Simulation summary

| compound | space group | system | expt. | theory | result |
|---|---|---|---|---|---|
| NaCl-type manganese mononitride | - | - | MnN (θ, tetragonally distorted rocksalt, I4/mmm): ordered moment 3.3 μB (for Mn, 298 K, neutron powder diffraction) | r2SCAN | largest local moment 3.30 μB; magnetic polarization J 0.00 T; magnitude of the spin polarisation of the Fermi-level density of states 0.0 %; energy gain of the FM state over the most stable alternative spin configuration -121.2 meV per magnetic atom |
| ReBr₂Cl₂ | Fdd2 | transition: Néel | - | r²SCAN+rVV10 fit to orders | Curie–Weiss temperature ΘCW from exchange parameters fitted to magnetic orderings -258 K; magnon bandwidth from energy mapping 21 meV |
| bismuth triselenide | R3̄c | - | Bi2Se3 (R-3m): highest zone-centre phonon 174.5 cm⁻¹ (single crystal, Raman scattering) | PET-MAD, harmonic (on a structure that the potential relaxed and DFT didn't) | lowest Γ-point optical phonon frequency from a machine-learned potential (negative if imaginary) 33 cm^-1; maximum phonon frequency at Γ from a machine-learned interatomic potential (no NAC) 171 cm^-1; MLIP-predicted frequency of the softest cell-doubling mode (negative for an unstable mode) 20 cm^-1; largest imaginary phonon frequency from a machine-learning potential (given as negative, 0 if none) 0 cm^-1; MLIP maximum phonon frequency 187 cm^-1; MLIP-predicted mean phonon wavenumber 95 cm^-1 |
| Na₂Mn₂OSe₂ | I4/mmm | - | - | r²SCAN+rVV10 | net magnetic moment μ 0.0 Bohr magnetons per atom |
| Pb₂WO₅ | P4mm | - | - | vdW-DF-cx | V/N 17 A^3/atom |
| LiNpCu₂P₂ | P3̄m1 | - | - | r2SCAN | compression modulus 94 GPa |
| double perovskite lanthanum cobalt manganite | P2₁/c | transition: Curie | - | r²SCAN+U fit to orders | Curie–Weiss temperature ΘCW from exchange parameters fitted to magnetic orderings 378 K; magnon bandwidth from energy mapping 134 meV; spin stiffness D (fit to magnetic orderings) 161 meV Å² |
| SrAc₂ThO₆ | P3̄m1 | - | - | r2SCAN | net magnetic moment μ 0.0 Bohr magnetons per atom |
| BePO₃F | R3 | - | - | r2SCAN | net magnetic moment μ 0.0 Bohr magnetons per atom |
| NbFeGe | P-62m | - | - | r2SCAN | largest local moment 2.46 μB; magnetic polarization J 0.00 T; magnitude of the spin polarisation of the Fermi-level density of states 0.0 %; energy gain of the FM state over the most stable alternative spin configuration -141 meV per magnetic atom |
| ThNH | F4̄3m | - | - | DD-r²SCANH with spin-orbit coupling | excess of the smallest direct bandgap over the fundamental bandgap at the DD-r2SCANH level 0.69 eV |
| lithium ozonide | Imm2 | compare: mixture | - | LDA against the same mixture | E(compound) − E(competing-phase mixture) in DFT-LDA 49 meV atom⁻¹ |
| BaSn₂ | P3̄m1 | - | - | PBE | net magnetic moment μ 0.0 Bohr magnetons per atom |
| BaCdH4 | P21/c | - | - | r2SCAN | computed band gap 1.4 eV |
| KMg₄AsP₂ | R3̄m | - | - | r²SCAN+rVV10 | V/N 24 A^3/atom |
| Ba₂I₂O₃ | P3̄m1 | - | - | r²SCAN+rVV10 | density 4.53 g/cm^3; signed distance to the hull of all other phases (positive above) 96 meV atom⁻¹; atomization energy per atom 4.31 eV per atom |
| LiCrTe₂ | Pnnm | - | - | r2SCAN | density 5.75 g/cm^3; signed distance to the hull of all other phases (positive above) 90 meV atom⁻¹; atomization energy per atom 3.06 eV per atom; density of states at the Fermi level 0.24 per eV per atom |
| PbSb2Te4 | R-3m | - | - | HSE06 with spin-orbit coupling | HSE06 direct–fundamental gap difference including SOC 0.00 eV; HSE06 band gap reduction due to spin-orbit coupling 0.48 eV |
| LiNpO₄ | C2/m | no spin | - | r2SCAN | shear modulus μ 38 GPa; E 95 GPa |
| Na5ScO2F4 | P-3m1 | compare: mixture | - | PBEsol against the same mixture | formation energy with respect to competing phases (PBEsol) 5 meV atom⁻¹ |
| CaFeVO₅ | P2₁2₁2₁ | - | - | r2SCAN | E_f -2.5 eV per atom |
| H10BPO9 | P1 | - | - | r²SCAN+rVV10 | net magnetic moment μ 0.0 Bohr magnetons per atom |
| CrTeO3 | Pnma | - | - | a test of r²SCAN+U's magnetic order (no splitting calculated) | average altermagnetic spin splitting (HSE06) 0.000 eV |
| FeO(OH) | P1 | - | FeO(OH) (Cmc21): volume 9.32 Å³/atom (diffraction) | r2SCAN | V/N 9 A^3/atom |
| W₂TcIr | Pmm2 | - | - | r2SCAN | net magnetic moment μ 0.0 Bohr magnetons per atom |
| CaMgPN₃ | Cc | - | - | r2SCAN | E_f -1.2 eV per atom |
| LuY2H4 | R-3m | - | - | r2SCAN | V/N 14 A^3/atom |
| Zr₆FeIn₂ | P6̄2m | - | - | r2SCAN | net magnetic moment μ 0.0 Bohr magnetons per atom |
| Th₇Co₃ | P6₃mc | - | - | LDA | net magnetic moment μ 0.0 Bohr magnetons per atom |
| antimony triiodide | P2₁/c | - | SbI3 (hexagonal, R-3): density 4.917 g/cm³ (290 K) | r²SCAN+D4 | density 4.91 g/cm^3; signed distance to the hull of all other phases (positive above) 25 meV atom⁻¹ |
| V₃BrCl₅ | Cm | - | - | r2SCAN | density 3.47 g/cm^3; atomization energy per atom 4.04 eV per atom |
| defect chalcopyrite HgAl₂S₄ | - | - | - | r2SCAN | E_f -1.0 eV per atom |